Q: What does PET-OMat-S (machine-learned potential) give for a neutral vacant Cd site in Cd2Zn2SSe3 [Amm2] (32-atom supercell, referenced to the pure elements)?
A: The E_form is 3.06 eV.

Task: estimate the HSE12s result for MgHf3N [Cmcm].
Answer: density of states within about 0.2 eV of the Fermi energy 0.469 states/eV per atom

Q: What does HISS give for Cs2PdSb2 [Cmcm]?
A: The calculated direct gap Eg,dir is 1.582 eV.

Q: What does HSE06 give for the (101) face of V4MoMn5 [P4/mmm] (11.2 Å thick film)?
A: The calculated bandgap is 0.00 eV.

Q: What does r2SCAN+D3(BJ) give for YHI2 [R3m]?
A: The elastic stiffness c33 is 30.04 GPa, the elastic stiffness c44 is 6.65 GPa and the νH is 0.242.

Task: estimate the r2SCAN+D3(BJ) result for TeSe2 [C2/m].
Answer: harmonic average of the effective mass of holes over crystal directions 0.142 m_e

Q: What does TM give for a two-dimensional structure of SnI2O6F2 [P21] (1-layer slab)?
A: The calculated bandgap is 3.82 eV.
Measurements on bulk SnI2O6F2 (P21) find a band gap of 4.08 eV.

Task: estimate the N12-SX result for the (11-20) face of KN3 [R-3m] (10.3 Å thick film).
Answer: CBM depth below vacuum 1.00 eV

Q: What does r2SCAN give for the (100) face of HfWO4 [P4/nmm] (5.3 Å thick film) (remark: doubtful: the cells may differ in a second way, such as a distortion that only some of them made, so their differences needn't come from the stated change)?
A: The surface energy is 1.86 J/m^2.

Q: What does PBEsol give for the (100) face of In3Al2P5 [C2] (9.0 Å thick film)?
A: The CBM depth below vacuum is 4.42 eV.

Task: estimate the PBEsol result for a neutral vacant O site (next to 1 As and 1 Mn) in H2MnAsO5 [C2/c] (36-atom supercell, referenced to the pure elements) (remark: not the ground state).
Answer: E_form 2.35 eV

Q: What does HSE06 give for the (110) face of MgPd5Ag4 [P4/mmm] (4.5 Å thick film)?
A: The workfunction is 4.64 eV.

Task: estimate the M05-2X result for CdIn2SnP4 [I-42m].
Answer: calculated bandgap 3.23 eV

Task: estimate the v2-sregTM result for a thin film exposing the (110) face of Hf2ZnIn (slab thickness of about 8 Å).
Answer: density of states within about 0.2 eV of the Fermi energy 0.937 states/eV per atom

Q: What does LDA give for a substitutional Re impurity at the Sr site in tetragonal SrCuO2 (sublattice concentration 1/8) (remark: doubtful: differences from other cells or methods may come from unequal k-meshes, smearings or other settings)?
A: The highest spin moment of any atom is 1.334 Bohr magnetons.

Task: estimate the PET-OMAD-S (machine-learned potential) result for Ga6AlInAs7Sb [Cm].
Answer: volume per atom 24.1 Å^3/atom